{"compound": "rhenium sulfide selenide", "space_group": "P-1", "method": "vdW-DF-cx", "formation energy per atom [eV per atom]": -0.50}
{"compound": "Au3Bi2La3Sb2", "space_group": "I213", "system": "temperature: 900, bands: hse06", "method": "Boltzmann transport with scattering in proportion to the density of states (r2SCAN's bands fitted to HSE06's, without spin-orbit coupling)", "thermoelectric power of the undoped compound at 900 K, with relaxation time inversely proportional to the density of states [μV K⁻¹]": -456}
{"compound": "BiCd2Sb", "space_group": "P212121", "method": "r2SCAN+rVV10", "cell volume per atom [Å³/atom]": 30.0}
{"compound": "SnSi", "space_group": "F-43m", "system": "temperature: 300", "method": "Boltzmann equation in r2SCAN", "average κL at 300 K (BTE, r2SCAN) [W/m-K]": 83.07, "lowest directional κL at 300 K (r2SCAN, phonon BTE) [W/m-K]": 83.07, "max-to-min anisotropy ratio of the phonon thermal conductivity at 300 K from r²SCAN BTE calculations": 1.00, "mean relative phonon linewidth at 300 K (r2SCAN) [%]": 0.1, "proportion of κL due to wave-like phonon tunnelling at 300 K (Boltzmann equation, r2SCAN) [%]": 0.32}
{"compound": "AsGeTi", "space_group": "P4/nmm", "method": "r²SCAN", "shear modulus μ [GPa]": 85, "Young's modulus (Y) [GPa]": 208}
{"compound": "MoNb", "space_group": "Pm-3m", "method": "r²SCAN", "compression modulus [GPa]": 227}
{"compound": "BaMgF4", "space_group": "Cmc21", "method": "HSE", "calculated direct band gap [eV]": 9.34, "measured": "optical gap = 9.5 eV (absorption onset from transmission and excitation spectra)"}
{"compound": "Cu2GaO8Pb3SiTl", "space_group": "P-1", "system": "temperature: 300", "method": "Boltzmann equation in PET-MAD, on a structure that the potential relaxed and DFT didn't", "relative coherence contribution to the lattice thermal conductivity at 300 K (BTE, machine-learned potential) [%]": 43.95, "4ph share of the total scattering rate of heat-carrying phonons at 300 K (phonon BTE with an ML potential) [%]": 20.3, "MFP below which phonons contribute 50% of κ_lat at 300 K (ML potential, BTE) [nm]": 7.2, "lattice thermal conductivity along the a axis at 300 K from the Boltzmann transport equation with a machine learning interatomic potential [W/m-K]": 0.57, "MLIP-BTE κl ∥ b at 300 K [W/m-K]": 0.53, "lattice thermal conductivity along [001] at 300 K obtained by solving the BTE with MLIP force constants [W/m-K]": 0.40}
{"compound": "HoLiS2", "space_group": "P-421m", "method": "a thermal average over PBEsol's bands (fitted to HSE06's)", "electron conductivity effective mass (HSE06) [m_e]": 0.527}
{"compound": "AgHf2LaO12Sr2Zr2", "space_group": "P1", "system": "temperature: 300", "method": "HSE", "largest eigenvalue of the HSE06 κl tensor at 300 K [W/m-K]": 2.27, "direction-averaged LTC in the isotopically pure limit at 300 K (phonon BTE at the HSE06 level) [W/m-K]": 2.08, "proportion of heat-carrying phonon scattering due to 4-phonon interactions at 300 K (Peierls-Boltzmann equation, HSE06 hybrid functional) [%]": 13.4, "phonon mean-free-path at a normalised accumulated thermal conductivity of 0.5 at 300 K (Peierls–Boltzmann equation, HSE06) [nm]": 14.2, "300 K lattice thermal conductivity (LTC) along a from the Peierls–Boltzmann equation using HSE06 [W/m-K]": 1.99, "HSE06 phonon thermal conductivity in the b direction at 300 K from Boltzmann transport theory [W/m-K]": 2.01}
{"compound": "NO3S4TaZr3", "space_group": "P21", "method": "r2SCAN with the gap of HSE06, with independent particles", "n_max at 532 nm": 2.96}
{"compound": "Mo5Ru", "space_group": "P-3m1", "method": "r2SCAN+rVV10", "cell volume per atom [Å³/atom]": 15.2}
{"compound": "Fe3Pd2", "space_group": "I4/mmm", "method": "r²SCAN", "remark": "the magnetic order is undecided", "highest magnetic moment on any atom [μB]": 3.17, "magnetization [T]": 0.00, "Fermi-level spin polarization magnitude [%]": 0.00, "E(lowest non-FM order) − E(FM) [meV per magnetic atom]": -1}
{"compound": "AsFeSe", "space_group": "P21/c", "method": "Meep, on r2SCAN+rVV10 with the gap of HSE06", "wire-grid polarizer extinction ratio at 365 nm [dB]": 49.5, "wire-grid polarizer transmittance at 365 nm [%]": 48}
{"compound": "BiInSe3", "space_group": "R3m", "method": "r2SCAN+rVV10", "r2SCAN-BTE phonon thermal conductivity at 300 K, maximised over all directions [W/m-K]": 1.22}
{"compound": "F5HgLu", "space_group": "C2/c", "method": "PBE0", "remark": "without LO-TO splitting", "highest Γ-point phonon frequency [cm^-1]": 584}
{"compound": "Cu2Li19Si8Zn3", "space_group": "R3m", "method": "r²SCAN", "net spin moment [Bohr magnetons per atom]": 0.00}
{"compound": "double perovskite barium indium tantalate", "method": "G0W0 with spin-orbit coupling", "calculated VBM–CBM gap [eV]": 6.31}
{"compound": "Al2GeMgN4", "space_group": "Pmn21", "method": "r²SCAN", "low-frequency dielectric constant": 8.4}
{"compound": "MoS4W", "space_group": "P-3m1", "method": "r2SCAN+rVV10", "compression modulus [GPa]": 59}
{"compound": "Hf3O16V4", "space_group": "P-1", "system": "ISPIN = 1", "method": "r2SCAN+U", "calculated direct band gap [eV]": 2.26}
{"compound": "dichromium nitride", "space_group": "P21/c", "system": "(110) surface plane", "method": "r²SCAN", "vacuum work function [eV]": 4.38, "measured": "Cr2N (P-31m): work function = 3.45 eV (film, 298 K, ion-plasma coating on steel, glow-discharge cleaned, contact potential difference)"}
{"compound": "AcBe2O5Sm", "space_group": "C2", "system": "(001) surface plane, alternate slab termination", "method": "r²SCAN", "surface formation energy [J/m2]": 1.35}
{"compound": "AlIr7", "space_group": "Fm-3m", "method": "r²SCAN", "compression modulus [GPa]": 344}
{"compound": "CHf4N3", "space_group": "P-3m1", "method": "r²SCAN", "compression modulus [GPa]": 260}
{"compound": "TlGaO3", "space_group": "P63/mmc", "method": "r²SCAN", "clamped-ion dielectric permittivity ε(∞)": 5.32, "lowest optical phonon frequency at Γ [cm^-1]": 63, "wavenumber of the highest vibrational mode at the Brillouin zone center with TO–LO splitting [cm^-1]": 641}
{"compound": "Ti2O2N", "space_group": "Pmmn", "method": "r²SCAN", "shear modulus μ [GPa]": 113, "Young's modulus (Y) [GPa]": 287}
{"compound": "In2KPTe2", "space_group": "P-4m2", "system": "temperature: 300, mass of: K, mass: 6.9", "method": "Boltzmann equation in r2SCAN+rVV10, with K's mass set to 6.9", "orientation-averaged phonon thermal conductivity at 300 K from the Boltzmann transport equation using r²SCAN and a modified mass for one element [W/m-K]": 3.22, "largest eigenvalue of κ_lat (r2SCAN, phonon BTE, T = 300 K, one element's mass altered) [W/m-K]": 4.11, "lowest directional κL at 300 K (r2SCAN, phonon BTE, mass of one element altered) [W/m-K]": 1.43, "ratio of κph along the most conductive direction to that along the least conductive at 300 K with one element assigned a different mass (Boltzmann transport, r²SCAN meta-GGA)": 2.88, "isotopically pure average lattice thermal conductivity at 300 K (r2SCAN, BTE, one element's mass changed) [W/m-K]": 3.26, "mean fractional linewidth ⟨Γ/ω⟩ at T = 300 K from the phonon BTE (r2SCAN, one element assigned a different mass) [%]": 2.70}
{"compound": "HgSe2Zn", "space_group": "Pna21", "method": "r²SCAN", "net spin moment [Bohr magnetons per atom]": 0.00}
{"compound": "CsIn2KSb8", "space_group": "P2", "system": "temperature: 600, bands: hse06, carriers: electrons, doping: 19", "method": "phonons at Γ and the response to a field (r2SCAN+rVV10)", "static relative permittivity supplied to AMSET": 13.6, "effective POP energy [meV]": 11}
{"compound": "Mg3SeTe2", "space_group": "Imm2", "method": "r2SCAN+rVV10", "calculated density [g/cm³]": 3.66, "energy above the convex hull of competing phases [meV/atom]": 19, "cohesive energy of the solid [eV per atom]": 3.35}
{"compound": "O6V2W", "space_group": "P42/mnm", "method": "r2SCAN+U", "mean free path at which the normalized cumulative κph reaches 0.5 at 300 K in r²SCAN+U BTE calculations [nm]": 32.8, "4-phonon to total scattering rate ratio τ_4ph⁻¹/τ_tot⁻¹ for heat-carrying modes (phonon BTE, r2SCAN+U, 300 K) [%]": 4.9}